Simulation summary

We ran r²SCAN+rVV10 on BaAu (space group P6<sub>3</sub>/mmc) and found that its volume is 34.0 Å³/atom. When BaAu (Pnma) is measured, the volume is 32.83 Å³/atom (diffraction).
We ran PBEsol on Sr<sub>2</sub>Mg<sub>4</sub>BiSb<sub>3</sub> (space group Amm2) and found that its volume is 29.0 Å³/atom.